DFT results

| compound | space group | method | cell volume per atom [Å^3/atom] | expt. |
|---|---|---|---|---|
| Y₂C₂HCl | No. 8 | DFT (r2SCAN) | 16.4 | - |
| PtLi₄H₆ | No. 12 | DFT (r2SCAN) | 9.4 | - |
| PdLi₂H₄ | No. 139 | r²SCAN+rVV10 | 9.2 | - |
| Ag₂SrNaP₂ | No. 164 | DFT (r2SCAN) | 22.1 | - |
| Pt₂PdLi₃ | No. 164 | DFT (r2SCAN) | 13.6 | - |
| Pb3P4O13 | P-1 | DFT (r2SCAN) | 13.9 | volume = 13.81 Å³/atom (diffraction) |
| ZnPdLiGe | No. 216 | DFT (r2SCAN) | 14.1 | - |
| NbO2I | P21/m | HSE06+D3 | 18.5 | - |